Computed values

MgRh2PtB [P4/mmm] by DFT (PBEsol) → ρ(300 K) 25.6 uOhm cm
monoclinic VRbOBr2Cl2 [C2, #5] by DFT (PBEsol) (remark: doubtful) → relative permittivity εr (electronic contribution, averaged over directions) 4.097, n∞ (orientational average) 2.024
rhombohedral ordered Mg0.25Cd0.75S [R3m, #160], -4.5% biaxial strain in the (10-10) plane, other dimensions held by DFT (PBEsol) (remark: without LO-TO splitting) → top zone-centre optical mode 403 cm-1
chalcopyrite-type zinc germanium diphosphide by DFT (PBEsol) → wavenumber of the lowest-lying optical phonon at the Brillouin zone centre (negative if imaginary) 92.65 cm-1, average κL at room temperature 39.90 W/m·K, in-plane (⊥ c) lattice thermal conductivity at room temperature 39.05 W/m·K, phonon thermal conductivity along the c-axis at room temperature 41.62 W/m·K, isotopically pure lattice thermal conductivity κ_pure at room temperature, averaged over x, y and z 44.36 W/m·K [expt.: thermal conductivity 36 W/(m K) (chalcopyrite, single crystal), thermal conductivity 35 W/(m K) (single crystal, in the basal plane), thermal conductivity 36 W/(m K) (along c, 300 K)]